Simulation summary

Calculations on Bi at the Se position (BiSe) (next to 4 Cu) in ordered Cu₂Te₀.₅Se₂.₅ (Pmmn, #59) (1 in 20) with HSE06 yield a density of states within about 0.4 eV of the Fermi level of 0.438 states/eV per atom. With mBEEF, we obtain for Ga at the Hg position (GaHg) in Ag₂HgSnSTe₃ (Cm, #8) (1 in 4) a calculated gap between filled and empty levels of 0.000 eV. With PET-MAD-S 1.6 (machine-learned potential), we obtain for Sc₆Bi₃TeS₂ (C2/m, #12) a bulk modulus of 68 GPa. Calculations on Au at the Cu position (AuCu) (4-fold site) in MgCu₅O₈ (I-4m2, #119) (1 in 10) with N12 (remark: not the ground state; doubtful: it includes the strain energy of another functional's geometry) yield a substitution energy of 2.04 eV. With TASK, we obtain for BiSb₃S₂Te₄ (Pm, #6) a mean electron effective mass of 0.19 electron masses. With r²SCAN, we obtain for Fe₂Pd₈Sb (C2/m, #12) a formation energy of -0.24 eV per atom. With HSE06, we obtain for P at the S position (PS) (site 2 of 2) in ordered PbS₀.₇₅Te₀.₂₅ (Cmmm, #65) (1 in 12) a calculated widest gap near the Fermi level of 0.314 eV and a calculated gap between filled and empty levels of 0.000 eV. With r²SCAN, we obtain for NiO (R-3m, #166) a largest spin moment on one atom of 1.592 μB. In experiments on NiO (R-3m), the ordered moment is 1.94 μB (for Ni, 2 K, neutron powder diffraction). With vdW-DF3-opt1, we obtain for the (100) surface of V₂Mo₅ (C2/m, #12) (9.6 Å film) a work function of 4.38 eV. With vdW-DF2, we obtain for a neutral Ga-on-Ag antisite (GaAg) in AgGa₆Sn (P4/mmm, #123) (32-atom cell) (remark: doubtful) a density of states within about 0.4 eV of the Fermi level of 0.374 states/eV per atom. With PBEsol, we obtain for Hf at the Zr position (HfZr) (6-fold site) in Zr₁₀FeSb₅ (C2, #5) (1 in 20) a substitution energy of 0.28 eV. With TASK, we obtain for the (010) surface of TaRhGe (Pnma, #62) (7.7 Å film) a work function of 4.36 eV. With r2SCAN+SOC, we obtain for the (11-20) surface of SrCa2Zn2Si2 (R-3m) (8.3 Å film) a work function of 3.11 eV. With HSE06, we obtain for Sr at the Ba position (SrBa) in tetragonal Ba₂CoSi₂O₇ (25% Sr) a calculated widest gap near the Fermi level of 4.556 eV, a calculated gap between filled and empty levels of 4.556 eV, a net spin moment of the cell of 6 μB and a largest spin moment on one atom of 2.628 μB. Calculations on a neutral F-site vacancy (VF) (site 1 of 3) in Rb₃RhF₆ (P-1, #2) (30-atom cell, from the pure elements) with GAM (remark: doubtful: it includes the strain energy of another functional's geometry) yield a formation energy of 3.82 eV. Calculations on a neutral Te-on-Zr antisite (TeZr) in a sheet of ZrTeS₄ (36-atom cell, from the pure elements) with r²SCAN yield a formation energy of 5.73 eV.